Computed values

## Rh2Pt7 [P-31m], (10-10) surface, 12.4 Å film
PET-MAD-S 1.6 (machine-learned potential) results
surface energy: 2.2 J/m²

## LuSbI6 [C2]
HSE06+D3(BJ) results
theoretical widest gap near the Fermi level: 3.138 eV
theoretical gap between filled and empty levels: 3.138 eV

## RaCrS2, (001) film, about 9 Å thick (on the ordered crystal's own axes)
PBEsol results
work function: 2.9 eV

## Ag2CdSnS4 [Pm], neutral Ag interstitial, 32-atom cell
PBEsol results
theoretical gap between filled and empty levels: 0.000 eV

## hexagonal gallium(III) sulfide, sulfur-site bromine (BrS) (site 3 of 3), 1 out of 18
HSE06 results
theoretical widest gap near the Fermi level: 1.889 eV
theoretical gap between filled and empty levels: 0.000 eV
experiment: undoped Ga2S3 (α): optical gap = 3.42 eV (77 K)

## ScAgSn(11-20) surface [P-6m2], t_film = 7.0 Å
PBEsol results
share of 589 nm light that the free film absorbs: 14.41 %
share of 193 nm light that the free film absorbs: 7.994 %

## Mo2Al(10-11) surface [P-3m1], t_film = 6.6 Å
EAM (force field) results
surface energy: 2.2 J/m²

## YRu2GeP [I4mm], neutral Y vacancy, 25-atom cell, from the pure elements
HSE06 results
remark: doubtful: it includes the strain energy of another functional's geometry
formation energy: 4.8 eV

## TaSnSe2 [P6_3/mmc]
r²SCAN results
volume: 24 Å³ per atom

## SnSiGe2 [Pmc2_1], tin-site indium (InSn) (site 2 of 2), 1 out of 8
r²SCAN results
lattice constant a: 4.087 Å
lattice constant b: 8.275 Å
lattice constant c: 11.72 Å
mean distance from the doped site to its 4 nearest neighbours: 2.581 Å
change in volume per atom: -0.138 %

## CaLa2O2 [I4/mmm], (100) surface, 8.2 Å film
HSE06 results
remark: doubtful
density of states within about 0.2 eV of the Fermi level: 0.522 states/eV per atom

## CaAu2GeS2Se2 [C2], germanium-site silicon (SiGe), 1 out of 4
DD-RSH-CAM results
theoretical widest gap near the Fermi level: 2.096 eV
theoretical gap between filled and empty levels: 2.096 eV

## LaIr2Al3(110) surface [Cmcm], t_film = 6.2 Å
r²SCAN results
surface energy: 1.6 J/m²

## NbPd2Al3(101) surface [P4/mmm], t_film = 5.6 Å
MS-PBEl results
remark: doubtful: it includes the strain energy of another functional's geometry
surface energy: 1.8 J/m²

## W3MoSSe7 [Pm]
r2SCAN+rVV10 results
lattice constant a: 5.690 Å
lattice constant b: 3.286 Å
lattice constant c: 13.07 Å

## Ti2TaMo3, thin film exposing the (110) face, film thickness ~9 Å
HISS results
theoretical band gap: 0.0 eV

## Co2AuTe4 [I41/amd], neutral Te-on-Au antisite, 28-atom cell, from the pure elements
PBEsol results
formation energy: 1.8 eV

## Tl2PdHgCl6 [C2/m]
PBEsol results
remark: without LO-TO splitting
highest zone-center phonon: 350 cm⁻¹

## wakefieldite (yttrium orthovanadate), vanadium-site iridium (Ir_V), 25% Ir substitution
rev-vdW-DF2 results
remark: doubtful
theoretical widest gap near the Fermi level: 1.416 eV
experiment: undoped YVO4 (zircon, I41/amd): band gap = 3.8 eV (single crystal, optical absorption and reflectance)

## CaPdIn [P31m], Au substituting for Pd (next to 3 Ca and 6 In), 1 in 9
r²SCAN results
density of states within about 0.4 eV of the Fermi level: 0.463 states/eV per atom

## BeZn2Se2Te(11-20) surface [P3m1], t_film = 8.0 Å
HSE06 results
mean distance to the nearest neighbour: 2.332 Å
distance between the film's outermost nuclei: 6.399 Å
shortest distance between two atoms: 2.140 Å

## NbVO5 [Pnma], vanadium-site hafnium (Hf_V), 1 out of 4
r²SCAN results
remark: doubtful
net spin moment of the cell: 1 μB

## CsSrCO3F [Amm2], strontium-site sodium (NaSr), 1 out of 4
PBEsol results
remark: doubtful: it relaxed to a cell whose proportions differ from the given one's by over 8%
net spin moment of the cell: 0.999 μB
largest spin moment on one atom: 0.097 μB

## YIrZn [Cmcm], iridium-site platinum (PtIr), 1 out of 12
N12 results
remark: doubtful: it includes the strain energy of another functional's geometry
substitution energy: -0.8 eV

## Au3Ag3Al2(10-10) surface [P-62m], t_film = 18.8 Å
PBEsol results
theoretical band gap: 0.0 eV

## alpha-tellurium dioxide(100) surface, t_film = 9.7 Å
MACE-MPA-0 (machine-learned potential) results
surface energy: 0.4 J/m²

## AuAg6In2 [C2/m]
r²SCAN results
elastic Debye temperature: 192.3 K

## lanthanum aluminate [Imma]
mBEEF results
remark: doubtful: it includes the strain energy of another functional's geometry
formation energy: -3.6 eV per atom
experiment: LaAlO3 (perovskite, R-3c): formation enthalpy = -1801.6 kJ/mol (298 K)

## Ca2HgSn(110) surface [Fm-3m], t_film = 16.0 Å
HSE06 results
ionization energy: 3.3 eV

## InGa2B2P5 [R3m], (11-20) surface, 7.3 Å film
r²SCAN results
ionization energy: 5.3 eV

## bixbyite gallium oxide, neutral vacancy on the gallium sublattice (VGa) (site 2 of 2), 40-atom supercell
AM05 results
net spin moment of the cell: 3 μB
largest spin moment on one atom: 0.241 μB

## HfAgZn(11-20) surface [P-6m2], t_film = 11.3 Å
HSE06 results
theoretical band gap: 0.0 eV